| compound | space group | case | functional | remark | result | lab value |
|---|---|---|---|---|---|---|
| zinc tin diphosphide | Cm | - | r²SCAN | - | electronic permittivity by r2SCAN 11.04 | ZnSnP2 (disordered zincblende, F-43m): electronic permittivity 8.3 (300 K) |
| orthorhombic GeS | Pnma | - | HSE | - | calculated least direct gap 1.76 eV | smallest direct gap 1.6 eV (single crystal, room-temperature absorption) |
| PbBi3Ge5O18As | P1 | - | r²SCANh | - | calculated band gap with spin-orbit coupling 2.96 eV; density 6.10 g/cm³; energy above competing phases 52 meV/atom | - |
| Zn2AsCl | I-42d | - | r²SCAN+rVV10 | - | net moment 0.00 μB per atom | - |
| Fe10GaB3 (iron gallium boride) | Fm-3m | H_i | r²SCAN | - | binding energy of one added H atom -0.15 eV; volume that one added H atom takes up 2.5 Å³; change of the cell's net moment with one H atom added 0.52 μB; net moment lost on adding one H atom -0.52 μB | - |
| thorium oxycarbonate | P-62c | (10-10) face | r²SCAN+rVV10 | - | surface energy 1.16 J/m² | - |
| Ti8Os4Ir8Ge3Si5 | R3m | (10-14) surface | r²SCAN | may be polar | surface energy 2.20 J/m² | - |
| K2PbSnBr2Cl4 | P21/m | - | r²SCAN+rVV10 | - | calculated least direct gap 3.59 eV | - |
| Na4TiTeSe3 | Pnma | (100) surface | r²SCAN+rVV10 | - | surface energy 0.30 J/m² | - |
| BeSc2CO2 | P63mc | - | r²SCAN | - | calculated band gap 1.66 eV | - |
| AlGeTe | P-3m1 | - | r²SCAN+D4 | - | density 4.43 g/cm³; energy above competing phases 22 meV/atom | - |
| Cd2Zn3O5 (cadmium zinc oxide) | Pna2_1 | - | r²SCAN | - | net moment 0.00 μB per atom | - |
| ErPd3Ge2 (erbium palladium germanide) | C2/m | (201) face | r²SCAN | - | work function 3.52 eV | - |
| ScCu2Si2 (scandium copper silicide) | I4/mmm | - | LDA | - | shear modulus 77 GPa; Young's modulus 195 GPa | - |
| cubic HfO2 | Fm-3m | - | HSE | - | calculated least direct gap 5.41 eV; density 10.82 g/cm³; energy above competing phases 76 meV/atom | density 10.3 g/cm³ (fluorite, high-temperature phase); HfO2 (phase not stated): smallest direct gap 5.9 eV |
| YSi3 | P-6m2 | (0001) surface | r²SCAN+rVV10 | - | work function 4.59 eV | - |
| TaNb4S4 (tantalum niobium sulfide) | R3m | (01-18) face | r²SCAN | - | surface energy 1.29 J/m² | - |
| HfNb4C3NH | Cm | - | r²SCAN | - | energy of formation -0.84 eV per atom | - |
| Zr8Ge8Sb2AsTe5 | Cmm2 | (001) surface, slab: large | RPBE | - | adsorption energy of H by RPBE -0.06 eV; adsorption energy of OH by RPBE 0.39 eV; adsorption energy of H less that of OH by RPBE -0.46 eV | - |
| Hf5O9S | P-1 | - | r²SCAN | - | bulk modulus 188 GPa | - |
| Co5Ir2 intermetallic | C2/m | (112) face | r²SCAN | - | surface energy 2.20 J/m² | - |
| CuMg8Zn6AlTe16 | I-42m | - | r²SCAN | - | shear modulus 18 GPa; Young's modulus 47 GPa | - |
| BaPtO3 | Pm-3m | - | r²SCAN | - | energy of formation -1.52 eV per atom | - |
| Ti14SnV8CH3Se42 | R3 | - | r²SCAN+rVV10 | the magnetic order is undecided | largest atomic moment 2.07 μB; magnetisation 0.05 T; size of the spin polarisation at Fermi level 24 %; lead of parallel spins over the best other order -8 meV per magnetic atom | - |